NaLi3SiO4 (I41/a): calculated and measured properties

Volume: experiment: 10.20 Å³/atom (293 K, diffraction) | calculated: r2SCAN meta-GGA 10.05 Å³/atom